First-principles data

* Rb-Pd-Sn compound RbPdSn₃ in P6₃/mmc: PBEsol, harmonic lowest optical phonon at Γ (negative if imaginary) by PBEsol 39 cm⁻¹, highest phonon at Γ without the LO shift by PBEsol 168 cm⁻¹, lowest phonon among the waves that double the cell (negative if imaginary) by PBEsol -26 cm⁻¹, most imaginary phonon (negative, or 0 if there is none) by PBEsol -26 cm⁻¹, top of the phonon spectrum by PBEsol 171 cm⁻¹
* CClN in Pmmn: revPBE+D3 magnetic moment 0.00 μB per atom
* CsCrBr₃ (cesium chromium bromide) in P6₃/mmc: r2SCAN+rVV10 volume 30.1 Å³ per atom; vs observed: CsCrBr3 (P63mc): volume 32.44 Å³/atom (diffraction)
* Rb₃NiO₂ (rubidium nickel oxide) in P4₂/mnm: DFT (r2SCAN) formation energy -1.11 eV per atom
* ScGa in I41/amd: DFT (PBE) formation energy -0.60 eV per atom
* Co₂LiO₄ spinel: DFT (r2SCAN) formation energy -1.52 eV per atom
* K₂NaWF₆ (potassium sodium tungsten fluoride) in Fm-3m: DFT (r2SCAN) (remark: the magnetic order is undecided) magnetic moment 0.00 μB per atom
* Cr6ThO8 in Cmmm: hybrid DFT (HSE06) volume 12.5 Å³ per atom
* NiMo2O6 in P42/mnm: DFT (r2SCAN) density 6.03 g/cm³, energy above competing phases 13 meV/atom, cohesive energy 5.58 eV/atom
* TiMnP (titanium manganese phosphide) in Pnma: DFT (r2SCAN) density 5.73 g/cm³, cohesive energy 4.83 eV/atom, states at Fermi level 0.21 per eV per atom
* Ba₂EuO₆Sb in Fm-3m: the free ion's multiplets free f ion's effective moment at 300 K 3.1 μB
* Cs₃CoFeO₅ (cesium cobalt iron oxide) in Ama2: r2SCAN+U density 4.52 g/cm³, energy above competing phases 56 meV/atom
* C14 Co₂Mg in P6₃/mmc: DFT (r2SCAN) density 5.96 g/cm³, cohesive energy 3.70 eV/atom, states at Fermi level 0.782 per eV per atom
* Sr₂MnWO₆ (strontium manganese tungsten oxide) in P2₁/c: PBEsol+DMFT at 600 K, paramagnetic largest instantaneous local moment along one axis by DMFT 4.81 μB, paramagnet's largest lasting local moment along one axis by DMFT 4.8 μB, gap of the paramagnet by DMFT 2.5 eV
* Zn2Hf5O11F2 in P1: PBEsol, at 300 K with vibrations volume at 300 K with vibrations by PBEsol 11.35 Å³ per atom
* RbTaN2Br6 in I-4m2: r2SCAN+rVV10 density 4.39 g/cm³, cohesive energy 3.83 eV/atom
* orthorhombic PtSi in Pnma: DFT (PBE) volume 15.4 Å³ per atom; vs observed: volume 14.95 Å³/atom (diffraction)
* EuHfZr₂N₄ (europium hafnium zirconium nitride) in R-3m: DFT (r2SCAN) magnetic moment 0.00 μB per atom
* Cs₂AgCuF₆ (cesium silver copper fluoride) in Fm-3m: DFT (r2SCAN) volume 16.3 Å³ per atom
* Tl₂ThCl₆ (thallium thorium chloride) in P2₁/c: r2SCAN+rVV10 magnetic moment 0.00 μB per atom
* CsZn₄As₃ (cesium zinc arsenide) in P4/mmm: HSE06 with spin-orbit coupling theoretical band gap 0.44 eV
* Lu-Ir compound LuIr in Fm-3m: DFT (r2SCAN) magnetic moment 0.00 μB per atom
* TiB4CO6 in F-43m: DFT (r2SCAN) density 3.37 g/cm³, cohesive energy 6.80 eV/atom
* CaNi4CuSi3 in Cmcm: DFT (r2SCAN) formation energy -0.53 eV per atom